Computed values

According to GGA-PBEsol, RbYIn2I6 [No. 146] has a mean atomic volume of 45 Å³/atom.
According to DFT-LDA, Zr2VMo [R-3m] (remark: doubtful: it includes the strain energy of another functional's geometry) has a formation energy per atom of 0.1 eV per atom.
At the r²SCAN-L level, K5CuO4 [No. 12] (remark: doubtful) shows a hole conductivity effective mass (directional harmonic mean) of 4.005 m0.
According to PET-OMat-S+D3(BJ) (machine-learned potential), VNO2F6 [No. 65] (remark: without LO-TO splitting) has a top zone-centre optical mode of 2454 1/cm.
At the GGA-PBEsol level, HfNb3PtIn [P1] shows a mean atomic volume of 18 Å³/atom.
According to AM05, TaNbCuNi [No. 99] has a D(E) averaged from about 0.2 eV below to about 0.2 eV above EF of 0.620 states/eV per atom and a ⟨vF⟩ of 3.133 10⁵ m/s.
According to GGA-PBEsol, Cd2PtAg [No. 47] (remark: without LO-TO splitting) has a top zone-centre optical mode of 163 1/cm.
Measurements on Cu2ZnSnS4 (I-4) find a formation enthalpy of -467.6 kJ/mol. At the GGA-PBEsol level, stannite Cu2ZnSnS4 shows a formation energy per atom of -0.5 eV per atom.
According to GGA-PBEsol, MgTiIrZn [F-43m] (remark: without LO-TO splitting) has a top zone-centre optical mode of 316 1/cm.
At the HSE level, Lu2SiS [No. 166] (constrained to the Sc2SiS lattice) shows a lowest ω_opt(Γ) (< 0 if imaginary) of 119.6 1/cm.
When PbCl2 (Pnma) is measured, the band gap is 4.86 eV (probably a direct gap, at an unstated temperature, from optical spectra, on microcrystals embedded in NaCl). At the HSE level, orthorhombic PbCl2 (at 4 GPa) shows a computed minimum direct band gap of 5.016 eV.
According to HSE, CGeSi4 [No. 156] has a C44 of 69.69 GPa, a Hill-averaged Poisson ratio of 0.223, an empirical-model Hv of 11.04 GPa, a longitudinal sound velocity vl (polycrystalline) of 8.039 km/s, a polycrystalline shear wave velocity of 4.798 km/s and a Debye temperature from elastic wave velocities of 612.8 K.
According to GFN1-xTB (tight binding), B8 BeSe has an E − EZB of 777.1 meV per atom.
At the PET-OMAD-S (machine-learned potential) level, MgCd2Se2Te [No. 8] shows a highest Γ-point phonon frequency of the simulation cell of 295.6 1/cm.
According to AM05, CaGa2Si2 [No. 164] has a formation energy per atom of -0.2 eV per atom.
According to GGA-PBEsol, RbSnInBr6 [No. 149] has a formation energy per atom of -1.2 eV per atom.
According to GGA-PBEsol, MnNi7 [No. 225] has a D(E) averaged from about 0.2 eV below to about 0.2 eV above EF of 1.245 states/eV per atom, a spin polarization near EF of -55.18 %, a shear modulus (VRH average) of 107.4 GPa, an E_VRH of 276.2 GPa, a C11 of 302.8 GPa and a C12 of 171.6 GPa.
At the HSE level, ordered Mg0.4Cd0.6S0.6Se0.4 [No. 160] ((0001)-plane biaxial strain: -3%) shows a cell length a of 4.046 Å, a unit-cell edge length c of 52.50 Å, a density of 4.284 g/cm^3, a mean nearest-neighbour distance of 2.515 Å, a shortest bond length from Se to its first coordination sphere of 2.567 Å and a maximum first-shell bond length around selenium of 2.628 Å.
According to SevenNet-l3i5 (machine-learned potential), InB2N3 [No. 156] has a B0 of 195 GPa.
According to WC, YZr2N3 [No. 139] ((001)-plane biaxial strain: +0.5%) has a mean atomic volume of 13 Å³/atom.
According to GGA-PBEsol, TiRh2Zn [No. 123] has a ρλ figure of merit for basal-plane transport of 28.34 10⁻¹⁶ Ω m², a Hill-averaged Poisson ratio of 0.333, a longitudinal sound velocity vl (polycrystalline) of 5.706 km/s, a polycrystalline shear wave velocity of 2.853 km/s and a Debye temperature from elastic wave velocities of 398.0 K.
According to GGA-PBEsol, ZrV3Co2 [No. 42] has a mean atomic volume of 14 Å³/atom.
According to GGA-PBEsol, ordered PbS0.6Te0.4 [No. 119] has a formation energy per atom of -0.2 eV per atom.
According to GGA-PBEsol, MgZn5 [R32] has a product of resistivity and electron mean free path along the c direction of 7.610 10⁻¹⁶ Ω m².